Crystal, Space group, System, Functional, Mean atomic volume [Å³/atom], experimental value
Rb2MgH4, I4/mmm, -, WC, 17.2, -
Pt5Zn, P4/mmm, -, MS1, 14.5, -
K2CaSn2S4, C2/m, -, AM05, 30.5, -
Si3Ge2Sn, I-4m2, -, LDA, 22.5, -
FeSi2, Fmmm, -, HSE06, 12.3, FeSi2 (P4/mmm): volume = 12.88 Å³/atom (diffraction)
zinc-blende CdSe, -, -, r²SCAN, 28.8, CdSe (P63mc): volume = 28.05 Å³/atom (diffraction)
Mg3HfTi2N6, C2/m, -, HSE06, 10.2, -
Mg3Cd3S4Te2, P3m1, -, r2SCAN+SOC, 27.4, -
BaAl2Te2Se2, Pnc2, -, MACE-MPA-0+D3(BJ) (machine-learned potential), 31.7, -
B33 HfNi, Cmcm, -, r2SCAN+rVV10, 15.8, -
CsBiIn2Br6, R3, -, HISS, 42.7, -
Cu5Si, P-62m, -, optB88-vdW, 12.1, -
Ba5RaAs3I3, Cm, -, GGA-PBEsol, 40.8, -
Zr3As4, I-43d, -, SG4, 18.7, -
ZrCu2Cd, Fm-3m, -, rMS-RPBEl, 16.1, -
fcc Pd, -, biaxially strained by +0.8% in the (110) plane, r²SCAN, 15.0, unstrained Pd (Fm-3m): volume = 14.71 Å³/atom (diffraction)